Computed values

KBiO3 [#62] was studied in BEEF-vdW, with faces that a learned potential relaxed and DFT didn't, where its formation energy of a 5 nm nanoparticle from MLIP-relaxed slabs (no DFT relaxation) equals -1.041 eV per atom.
Within hybrid DFT (HSE06), SrCa2GeI2 [#70] is found to have a computed band gap E_g of 1.19 eV.
A neutral S vacancy in Ca6Bi2S9 [#63] (S-rich growth conditions) was studied in r2SCAN+rVV10, where its formation enthalpy equals 2.55 eV.
Co2Sn3Te3 [#148] was studied in hybrid DFT (HSE06), where its computed smallest valence-to-conduction band separation at the same k-point equals 1.11 eV.
The (11-22) facet of KWO3 [#194] was studied in r2SCAN+rVV10, where its γ_surf equals 1.14 J/m^2.
Tm3Rh2Ge2 [#57] was studied in DFT (r2SCAN), where its shear modulus equals 38 GPa and its modulus of elasticity in tension equals 103 GPa.
Within DFT (r2SCAN), KBa3SiS3 [#217] is found to have a formation energy from the elements of -1.78 eV per atom.
A neutral O vacancy in Sn3Nb7O20 [#15] (O-rich growth conditions) was studied in DFT (r2SCAN), where its formation enthalpy equals 4.92 eV.
Li3Sc4O5 [P-3m1] was studied in r2SCAN+rVV10, where its magnetic moment equals 0.00 μB per atom.
Within DFT (r2SCAN), Ti4Ta3Tc9 [#221] (NM calculation) is found to have a formation energy from the elements of -0.54 eV per atom.
Pd3PtAs8 [P21/c] was studied in r2SCAN+rVV10, where its density equals 8.56 g cm⁻³, its energy above the convex hull of competing phases equals 0 meV atom⁻¹, its cohesive energy of the solid equals 4.08 eV per atom and its density of states at the Fermi level equals 0.06 per eV per atom.
Within HSE06 with spin-orbit coupling where it matters, averaged at 300 K, over all directions, Mg2ZnBeTe4 [#6] is found to have a direction-averaged hole mass from HSE06 of 0.63 m_e.
The (0001) facet of ZnMnO3 [#148] (on: cation) was studied in DFT (r2SCAN), where its H2O adsorption energy (ΔE_ads) at a cationic metal or metalloid center equals -0.83 eV, its NH3 adsorption energy (ΔE_ads) at a cationic metal or metalloid center equals -1.10 eV and its cation-site adsorption energy of H2O relative to that of NH3 equals 0.27 eV.
Within r2SCAN+rVV10, the (1 1 -2) facet of ordered Ba0.5Sr0.5O2 [#12] is found to have a semilocal ionisation potential IP = E_vac − E_V of 3.70 eV and a semilocal EA of 0.80 eV.
The (1 0 0) facet of LaPd6ThSe4S4 [#10] was studied in RPBE, where its DFT-RPBE adsorption energy E_ads of O equals 0.40 eV, its CO adsorption energy using the revised PBE functional of Hammer, Hansen and Nørskov equals -1.18 eV and its RPBE adsorption energy difference ΔE_O − ΔE_CO equals 1.57 eV.
Cs3K3Ba4Ta2O12 [#12] was studied in hybrid DFT (HSE06), where its computed smallest valence-to-conduction band separation at the same k-point equals 4.14 eV.
Within hybrid DFT (HSE06), ordered Ge0.125Si0.875C [#216] is found to have a computed band gap E_g of 2.28 eV.
Li6UZr2N6 [#162] was studied in DFT (r2SCAN), where its maximum magnetic moment on an individual atom equals 1.19 Bohr magnetons, its magnetisation μ_0M equals 0.00 T and its energy by which FM order is favored over the best competing order equals -24 meV per magnetic atom.
Within DFT (PBEsol), the (1 1 0) facet of Sc3Ni6Si2 [#229] (NM calculation) is found to have a γ_surf of 2.00 J/m^2.
The (0 2 3) facet of Mg12Zn7Al2 [#65] was studied in DFT (r2SCAN), where its γ_surf equals 0.81 J/m^2.
Ba5P3 [#63] was studied in r2SCAN+rVV10 (remark: the magnetic order is undecided), where its maximum magnetic moment on an individual atom equals 0.03 Bohr magnetons, its magnetisation μ_0M equals 0.03 T and its absolute value of the spin polarization at E_F equals 56 %.
Within DFT (r2SCAN), CaMg2MoO6 [R3] is found to have a density of 4.19 g cm⁻³, an energy above the convex hull of competing phases of 124 meV atom⁻¹ and a cohesive energy of the solid of 5.53 eV per atom.
Within rev-vdW-DF2, GeTe [P3m1] is found to have a cell volume per atom of 28.4 Å3/atom. As measured, GeTe (Fm-3m) has a volume of 27.16 Å³/atom (diffraction).
La4AlN3 [P63/mmc] was studied in DFT (r2SCAN), where its formation energy from the elements equals -1.16 eV per atom.
CuTcO4 [#12] was studied in DFT (r2SCAN), where its cell volume per atom equals 13.3 Å3/atom.
Within r2SCAN+rVV10, GdAg12Cd5InSn5Te12Se12 [C2] is found to have a B_0 of 43 GPa.
The (0 2 1) facet of YHf2WRe5 [#20] was studied in DFT (r2SCAN), where its γ_surf equals 2.90 J/m^2.
Within DFT (r2SCAN), wurtzite BP is found to have a cell volume per atom of 11.7 Å3/atom. When BP (F-43m) is measured, the volume is 11.68 Å³/atom (diffraction).
Within DFT (r2SCAN), Y4TiGe3O14 [#166] is found to have a magnetic moment of 0.00 μB per atom.
Within HSE06+D3, Cs4K3NaW4S16 [P1] is found to have a formation energy from the elements of -1.04 eV per atom.
Within hybrid DFT (HSE06), Mg6B14O26(SO4) [#146] is found to have a computed smallest valence-to-conduction band separation at the same k-point of 5.64 eV.
Ba4Fe3Cr(SO4)8 [P1] was studied in r2SCAN+U (remark: the magnetic order is undecided), where its magnetic moment equals 0.17 μB per atom.